I4 K2 Rb1 Tl1 [P2/m] was studied in PBEsol, where its E_f equals -1.41 eV atom⁻¹.
Within PBEsol, Mo3 Rh1 [Pm-3n] is found to have a bulk modulus K of 286 GPa.
Ge-I was studied in PET-MAD-S 1.6 (machine-learned potential), where its cell volume per atom equals 23.0 A^3/atom. When it is measured, the volume is 22.64 Å³/atom (298 K, diffraction).
K2 Mg2 P1 Sb1 [P4mm] (superlattice, 1/1 stacking) was studied in r2SCAN, where its effective mass of electrons equals 0.25 m₀.
Within PBEsol, Al6 Ni1 Rh3 [Amm2] (remark: doubtful: the cell and its end members may not have kept one structure) is found to have a formation energy referenced to the I4/mmm phases of Ni2Al3 and Rh2Al3 of 6.032 meV/atom.
Ta3In3Al2 [P-62m] was studied in HSE06 (remark: without LO-TO splitting), where its top zone-centre optical mode equals 336 cm-1.
Rb2Sc2F4Br3Cl [I4mm] (-3% biaxial strain in the (001) plane) was studied in r2SCAN, where its lattice constant a equals 5.574 Å, its c lattice constant equals 18.30 Å, its density equals 3.575 g cm⁻³, its mean nearest-neighbour (NN) spacing equals 2.421 Å, its d_min(Sc–first shell) equals 1.971 Å and its maximum first-shell Sc–neighbour separation r_max equals 1.973 Å.
Al3 Co1 Sc3 Si2 [P-62m] was studied in TM, where its cell volume per atom equals 16.2 A^3/atom.
Pb2AlTaO6 [Fm-3m] (at 3 GPa) was studied in HSE06, where its lattice constant a equals 7.798 Å, its density equals 10.06 g cm⁻³, its mean nearest-neighbour (NN) spacing equals 2.092 Å, its d_min(Pb–first shell) equals 2.757 Å, its maximum first-shell Pb–neighbour separation r_max equals 2.757 Å and its ΔV/V equals -1.500 %.
Within LDA, As1 B5 P2 Sb2 [R3m] (remark: doubtful: it includes the strain energy of another functional's geometry) is found to have an E_f of 0.11 eV atom⁻¹.
Ga2SiS [I-42d] was studied in r2SCAN+D4, where its static dielectric constant κ equals 13.7.
Within rev-vdW-DF2, Ag1 Br2 Cl2 Cu1 [C2] (remark: not the ground state; doubtful: it includes the strain energy of another functional's geometry) is found to have an E_f of -0.52 eV atom⁻¹.
Within HSEsol, Be2 Li2 P1 Sb1 [P4mm] is found to have a calculated min. direct gap of 1.422 eV and a harmonic mean of the directional hole effective masses of 0.268 m₀.
Within RS-DDH, Mg2 O4 Ti1 [P-3m1] (strained +3% in shear between [1-100] and [0001]) is found to have a calculated min. direct gap of 7.248 eV.
Within MACE-MPA-0 (machine-learned potential), N1 Nd3 Sr1 [Pm-3m] is found to have a polycrystalline longitudinal elastic wave velocity vl of 3.612 km s⁻¹, a transverse sound velocity vt of the polycrystalline aggregate of 1.995 km s⁻¹ and an elastic-constant Debye temperature TD of 215.7 K.
Within optPBE-vdW, Ge1 La1 P1 Pd1 [P4/nmm] is found to have a density of states within about 0.2 eV of the Fermi energy of 0.482 states/eV per atom.
Within OFR2, Ag1 Cu1 Hg1 Si1 Te4 [I-4] is found to have a cell volume per atom of 29.0 A^3/atom.
Within HSE06, HfZrPd3Ag [Imm2] is found to have an E_f of -0.78 eV atom⁻¹.
Cu1 Mn1 P4 [P2/m] was studied in TM (remark: doubtful: it includes the strain energy of another functional's geometry), where its E_f equals -0.23 eV atom⁻¹.
Within PET-OMAD-S+D3(BJ) (machine-learned potential), In2 N5 Sc2 Y1 [Cm] is found to have a cell volume per atom of 12.1 A^3/atom.
Within LDA, CaMgZnAl [F-43m] (at 1.5 GPa) is found to have a cell volume per atom of 19.2 A^3/atom.
Within SevenNet-0+D3(BJ) (machine-learned potential), Br6 Hf1 Hg1 [R-3] is found to have a cell volume per atom of 29.9 A^3/atom.
Within PBEsol, W3Fe [R-3m] is found to have a cell volume per atom of 14.6 A^3/atom.
Within PBEsol0, K4AgCl5 [R-3m] is found to have a cell volume per atom of 27.8 A^3/atom.